Calculated properties

| compound | space group | system | method | remark | result | experiment |
|---|---|---|---|---|---|---|
| MoPt6Ni5 | Cmmm | neutral Pt vacancy (next to 2 Mo, 6 Ni and 4 Pt), 36-atom cell | GAM | - | D(E) averaged from about 0.4 eV below to about 0.4 eV above E_F 1.199 states/eV per atom; degree of spin polarisation around E_F -42.57 %; net magnetic moment of the simulation cell (spin only) 10.04 μB; largest local magnetic moment (spin contribution) 0.763 μB | - |
| Bi4Si6O17Br | Pm | - | r²SCAN | - | cell length a 7.057 Å; lattice parameter b 9.633 Å; unit-cell edge length c 7.068 Å | - |
| intermetallic NbIr3 | P63/mmc | - | GGA-PBEsol | - | calculated bandgap energy 0.00 eV | - |
| ordered In0.375Ga0.625N | Pm | N_i (q = 0) defect, 32-atom host supercell | DFT-LDA | - | net magnetic moment of the simulation cell (spin only) 0.999 μB; largest local magnetic moment (spin contribution) 0.408 μB | - |
| intermetallic Ag5Sn | Cmmm | (010)-oriented surface, 18.1 Å thick film | HSE | doubtful | electron work function 4.01 eV | - |
| Zr3Nb2Ge3 | P63/mcm | neutral Nb vacancy, 32-atom cell | r²SCAN | - | D(E) averaged from about 0.4 eV below to about 0.4 eV above E_F 0.516 states/eV per atom | - |
| intermetallic Au5Cu7 | C2/m | - | GGA-PBEsol | - | D(E) averaged from about 0.4 eV below to about 0.4 eV above E_F 0.290 states/eV per atom | - |
| AlB2P2As | Cmc21 | V_P (q = 0) defect (next to 2 B), 72-atom cell, chemical potentials of the pure elements | GGA-PBEsol | doubtful: it relaxed to a cell whose proportions differ from the given one's by over 8% | defect formation enthalpy ΔH_f 2.58 eV | - |
| intermetallic PtAg5 | P4/mmm | V_Ag (q = 0) defect (site 2 of 3), 24-atom host supercell, Pt-rich regime | r²SCAN | - | defect formation enthalpy ΔH_f 0.80 eV | - |
| strontium scandium bismuth oxide Sr2ScBiO6 | R-3 | - | DFT-LDA | doubtful: it includes the strain energy of another functional's geometry | E_form -2.77 eV atom⁻¹ | - |
| cubic MgO2 | - | Pt_Mg defect, 6.25% Pt substitution | TASK | doubtful: the cell's symmetry or starting geometry may have kept it from a lower structure | calculated largest E_g near the Fermi energy 1.777 eV; calculated E_LUMO − E_HOMO 1.777 eV | MgO2 (Pa-3): optical gap = 4.41 eV (nanostructure, UV-Vis absorption) |
| Mg4CoRh3Si2 | Amm2 | - | MACE-MPA-0 (machine-learned potential) | - | G_Hill 38.80 GPa; polycrystalline Young's modulus (Hill) 103.9 GPa; highest phonon frequency at q = 0 for the cell used in the calculation 377.2 cm^-1; mixing energy relative to Mg2Co2Si and Mg2Rh2Si in the P4/mbm structure 0.113 meV per atom; VRH Poisson's ratio 0.339; v_L (polycrystal) 5.357 km s⁻¹ | - |